Compound, Symmetry, Case, Theory, Remark, Result, lab value
CeSiO4, I41/amd, -, DFT-r2SCAN, -, formation enthalpy -3.35 eV atom⁻¹, "formation enthalpy -1972 kJ/mol (powder, 298 K, oxide melt solution calorimetry)"
Li2BaMg(PO4)2, "P-3, trigonal", "temperature: 300, mass of: Li, mass: 1.0", "Boltzmann equation in the hybrid HSE06, with Li's mass set to 1", -, "orientationally averaged κ_ph at T = 300 K from the BTE with HSE06 force constants and an artificial mass for one element 3.08 W m⁻¹ K⁻¹; phonon thermal conductivity κ_ph in the best heat-conducting direction at 300 K from HSE06 Boltzmann transport, with the mass of one atomic species altered 3.43 W m⁻¹ K⁻¹; smallest principal value of the HSE06 BTE lattice thermal conductivity tensor at 300 K with the mass of one element artificially altered 2.39 W m⁻¹ K⁻¹; lattice thermal conductivity anisotropy ratio κ_max/κ_min at 300 K (BTE, HSE06, one element's mass changed) 1.43; average κ_L without isotope scattering at 300 K (HSE06 BTE, one element's mass modified) 3.10 W m⁻¹ K⁻¹; HSE06-BTE average phonon linewidth normalized by frequency at 300 K with mass substitution on one element 3.90 %", -
CaCu5-type LaCu5, -, -, DFT-r2SCAN, -, formation enthalpy -0.14 eV atom⁻¹, formation enthalpy -75.7 kJ/mol (298 K)
AlSiCN, "Pca21, orthorhombic", -, DFT-r2SCAN, -, calculated energy gap 3.74 eV, -
Ba3Al3N5, P-1, -, DFT-r2SCAN, -, ion-clamped dielectric constant 5.68; min ω_opt(Γ) 59 cm⁻¹; highest Γ-point phonon frequency including LO–TO splitting 766 cm⁻¹; average frequency of the IR-active modes 121 cm⁻¹, -
CaBi2O6, "P-31m, trigonal", -, "PBEsol, with the gap widened to HSE06's", -, optical dielectric constant ε_∞ with the gap opened to match HSE06 4.0; static relative permittivity ε_r with the bandgap opened to match HSE06 11.5, -
Zn2SeS, P-4m2, -, DFT-r2SCAN, -, "r2SCAN-BTE phonon thermal conductivity at 300 K, maximised over all directions 19.87 W m⁻¹ K⁻¹", -
Ca3Ni8Pt, "R-3m, rhombohedral", -, DFT-PBEsol, -, V/N 14.3 Å³/atom, -
ZnAlSbSe, "R3m, rhombohedral", temperature: 300, HSE06+D3, -, "BTE-calculated κ_latt in the direction of easiest heat flow at 300 K (DFT-HSE06) 13.80 W m⁻¹ K⁻¹; HSE06-BTE average κ_lat at 300 K with no isotope scattering 13.61 W m⁻¹ K⁻¹; fractional four-phonon scattering rate Γ_4/Γ_tot of heat-carrying phonons at 300 K from the HSE06 Boltzmann transport equation (BTE) 16.4 %; phonon mean free path at 50% cumulative lattice thermal conductivity at 300 K (BTE, HSE06) 84.7 nm; 300 K lattice thermal conductivity (LTC) along a from the Peierls–Boltzmann equation using HSE06 12.84 W m⁻¹ K⁻¹; κ_L along b at 300 K (BTE, HSE06) 12.84 W m⁻¹ K⁻¹", -
Ba2ZnWO6 (barium zinc tungstate), "Fm-3m, cubic", wavelength: 589, HSE06 with independent particles, -, "HSE06 absorption coefficient at 589 nm 0 per μm; electronic dielectric constant ε_∞ (HSE06, IPA) 4.38; Abbe number ν_d calculated with HSE06 bands 28.9", -
Zr5AlPb2, I4/mcm, (110) surface, DFT-r2SCAN, -, E_vac − E_F 4.22 eV, -
ordered Sc0.5Al0.5N, "Pmc21, orthorhombic", -, DFT-r2SCAN, -, G 57 GPa; modulus of elasticity 152 GPa, -
Tb3CuSnSe7, "P63, hexagonal", -, DFT-HSE06, 4f levels left out, calculated E_g (direct) 1.97 eV, -
P (elemental phosphorus), "P-1, triclinic", (011) surface plane, r²SCAN+rVV10, -, surface energy 0.14 J/m^2, -
Tc2Fe3Si, "I41/amd, tetragonal", -, DFT-r2SCAN, -, flat-surface absorptance averaged over the solar spectrum 38 %; light transmittance τ_v of a layer of thickness 200 nm under daylight illumination 0.00 %; −Re(ε)/Im(ε) at a wavelength of 555 nm 0.00; reflectance R at λ = 555 nm 60 %, -
Y4ZnGa3, "Imm2, orthorhombic", -, DFT-r2SCAN, -, "net transport spin polarization along the majority-spin direction 7 %; minimum plasma energy ħω_p over all directions 1.46 eV; largest principal plasma frequency 3.87 eV; ρ × λ 23.8 10⁻¹⁶ Ω m²; resistivity × electron MFP, best axis 12.7 10⁻¹⁶ Ω m²; worst-axis ρλ product 69.2 10⁻¹⁶ Ω m²", -
PdSnSe2, "Pmn21, orthorhombic", (101) surface plane, r²SCAN+rVV10, -, surface energy 0.55 J/m^2, -
Sc5TeS5, C2/m, -, "the bands' velocities (r²SCAN, with PBEsol's spin-orbit correction)", -, "plasma frequency (r2SCAN, with any SOC correction) 3.58 eV", -
CuC2S2O6F6 (cupric triflate), "P-1, triclinic", -, r²SCAN+U+rVV10, -, magnetic moment 0.00 Bohr magnetons per atom, -
delafossite copper indium oxide, -, -, DFT-r2SCAN, -, calculated energy gap 0.69 eV, -
Ni2ZnSi2, "P-3m1, trigonal", -, DFT-r2SCAN, -, "width of the photon-energy range with indefinite permittivity 0.00 eV; CIE 1976 a,b chroma 3; L* value 75; CIELAB a* -2; b* -2; minimum plasma energy over polarizations 5.16 eV", -
InAl7N8, Cm, -, G₀W₀@r²SCAN, -, p-type Fermi surface complexity factor N_v*K* from G0W0 1.4; hole mass m_h at the G_0W_0 level (min. over directions) 1.29 m_0; maximum directional hole effective mass (G₀W₀) 3.29 m_0; assured hole Fermi-surface complexity factor N_v*K* at the G₀W₀ level 1.4; assured G0W0 hole DOS effective mass 2.63 m_0, -
Al2GeTe, "I-42d, tetragonal", -, DFT-r2SCAN, -, optical dielectric constant calculated with r2SCAN 10.07, -
rucklidgeite (PbBi2Te4), -, -, vdW-DF-cx, -, D_calc 7.99 g/cm³; energy relative to the most stable decomposition products -4 meV/atom, "density 7.93 g/cm³ (trigonal, X-ray density)"